First-principles data

compound & space group & case & functional & remark & result & lab value \\
\hline
C16 Zr₂Ni & I4/mcm & +0.8% biaxial strain in the (001) plane & WC & - & density of states within about 0.2 eV of the Fermi level 1.129 states/eV per atom & - \\
orthorhombic AgNO₂ & Imm2 & - & rev-vdW-DF2 & - & calculated band gap 1.16 eV & - \\
trigonal Ga₅InP₆ & P3m1 & on the lattice of Ga5InAs6 & r2SCAN+D3(BJ) & - & calculated band gap 0.91 eV & - \\
rock-salt AgCl & - & - & vdW-DF & - & volume 24.1 Å³ per atom & volume 21.33 Å³/atom (diffraction) \\
calcite-type CoCO₃ & - & +3% uniaxial strain along [0001] & CHGNet 0.3.0 (machine-learned potential) & - & energy relative to the unstrained cell 0.905 meV/atom; uniaxial stress, positive in tension 1.317 GPa & - \\
tetragonal V₂O₅ & I4/mmm & on the lattice of Ta2O5 & DFT-PBE & - & mean distance to the nearest neighbour 1.919 Å; mean distance from the V site to its 5 nearest neighbours 1.930 Å & - \\
YBi2O4Cl & P4/mmm & +2.25% uniaxial strain along [001] & DFT-PBE & - & lowest optical phonon at the zone centre (negative if imaginary) 52.19 cm⁻¹; mean electronic relative permittivity 5.382; long-wavelength refractive index (mean over directions) 2.320 & - \\
ordered PbS₀.₅Se₀.₅ & - & nanosheet & DFT-r2SCAN & doubtful & ionization potential 4.58 eV & - \\
SnGeO2 & Aem2 & - & GLLB-SC & - & mean electron effective mass 0.43 electron masses & - \\
HgCdSTe & P3m1 & - & Stillinger-Weber (force field) & - & bulk modulus 48 GPa & - \\
monoclinic In₂Ga₃AlP₆ & Cm & +1.6% biaxial strain in the (100) plane & DFT-PBEsol & - & volume 22.3 Å³ per atom & - \\
rhombohedral Al4C3 & R-3m & - & DFT-PBE & - & volume 11.5 Å³ per atom & volume 11.42 Å³/atom (diffraction) \\
trigonal Se & P3₂21 & -1% biaxial strain in the (11-20) plane & PBE+D3(BJ) & - & lattice constant a 4.040 Å; lattice constant c 5.084 Å; density 5.418 g/cm³; mean distance to the nearest neighbour 2.441 Å; shortest distance from Se to its first shell of neighbours 2.441 Å; longest distance from Se to its first shell of neighbours 2.446 Å & unstrained Se (gray, hexagonal, P3121): a = 4.364, c = 4.959 Å; unstrained Se (grey, P3121): density 4.82 g/cm³ (293 K) \\
trigonal ScInGa₂O₆ & P3̄m1 & +3% shear strain between [0001] and [1-100] & SevenNet-0 (machine-learned potential) & - & energy relative to the unstrained cell 2.849 meV/atom; shear stress 2.612 GPa & - \\
MnP-type PdSi & - & - & DFT (LDA) & - & volume 14.4 Å³ per atom & volume 14.65 Å³/atom (diffraction) \\
rhombohedral BaPb₃S₂Se₂ & R3̄m & - & PET-OMAD-S (machine-learned potential) & - & formation energy -0.89 eV per atom & - \\